Calculations on PbSnO3 [C2/m] with hybrid DFT (HSE06) yield a volume per atom of 15.0 A^3/atom. In the lab, PbSnO3 (Fd-3m) shows a volume of 15.39 Å³/atom (diffraction). Calculations on SrCa₃Te₂S₂ [Cmmm] with r²SCAN+D3(BJ)-ATM yield a ΔH_f of -2.15 eV atom⁻¹. Calculations on CdSn3Se4 [P4/mmm] with HSE03 yield a calculated energy band gap of 0.00 eV. Calculations on Sr₂HfSe₄ [Pbam] (on the lattice of Sr2HfS4) with r²SCAN+D3(BJ) (remark: doubtful) yield an average high-frequency dielectric constant of 6.777 and an orientationally averaged refractive index in the long-wavelength limit of 2.603. With SevenNet-l3i5 (machine-learned potential), we obtain for Ba2Sc2Si2O [I4/mmm] a bulk modulus K of 34 GPa. With optB88-vdW, we obtain for zinc-blende CdO (at 3 GPa) a volume per atom of 16.5 A^3/atom. Measurements on CdO (Fm-3m) at ambient pressure find a volume of 12.95 Å³/atom (diffraction). Calculations on L11 PtCu [R-3m] with r²SCAN+SOC yield a volume per atom of 13.6 A^3/atom. With mBEEF, we obtain for LiPr₂O₃H [Immm] (remark: doubtful: it includes the strain energy of another functional's geometry) a ΔH_f of -2.74 eV atom⁻¹. With DFT (r2SCAN), we obtain for PtNi₅ [P6̄m2] (on the lattice of CoNi5) a magnetic moment per atom of 0.63 μB per atom. With AM05, we obtain for chalcopyrite CuInS2 [I-42d] a lowest zone-center optical phonon frequency (negative if imaginary) of 73.03 cm-1. Calculations on Be₂V [P6₃/mmc] (on the lattice of Be2Mo) with DFT (r2SCAN) yield an electron-phonon resistivity at 300 K of 35.4 micro-ohm cm. Calculations on Ta₂Pb [I4/mmm] (-1.2% biaxial strain in the (110) plane) with PBEsol+SOC yield a calculated energy band gap of 0.00 eV. With DFT-PBEsol, we obtain for SrAgSCl [P4/nmm] a bulk modulus K of 48 GPa. Calculations on SrLiBi [P6̄m2] with AFQMC yield a cohesive energy of 2.844 eV atom⁻¹. Calculations on TaRhCoCu [F-43m] with OFR2 yield a volume per atom of 13.1 A^3/atom. Calculations on Nb4InC2S [P-6m2] with hybrid DFT (HSE06) yield a calculated energy band gap of 0.00 eV. Calculations on Li3BN2 [P42/mnm] (at 15 GPa) with DD-RSH-CAM yield a calculated energy band gap of 5.93 eV. Calculations on Li₂CdSnS₃Se [Cm] with PBEsol+D3 yield a ΔH_f of -0.93 eV atom⁻¹. Calculations on In₂Al₃As₅ [I4̄m2] (at 2 GPa) with r²SCAN+SOC yield a volume per atom of 24.3 A^3/atom. With DFT-PBEsol, we obtain for MgGa₂SiO₆ [I4/m] a ΔH_f of -1.91 eV atom⁻¹. With hybrid DFT (HSE06), we obtain for RhNiAl₂ [Cm] (remark: doubtful: it includes the strain energy of another functional's geometry) a ΔH_f of -0.90 eV atom⁻¹. Calculations on Ag4TiS4 [I-42m] with PET-OMAD-S+D3(BJ) (machine-learned potential) yield a volume per atom of 20.1 A^3/atom. With hybrid DFT (HSE06), we obtain for HfNi₂Si₂ [I4/mmm] an electronic density of states near the Fermi level (within about 0.2 eV) of 0.345 states/eV per atom. With hybrid DFT (HSE06), we obtain for MgHfCu₂Ga₂ [P3̄m1] an electronic density of states near the Fermi level (within about 0.2 eV) of 0.212 states/eV per atom.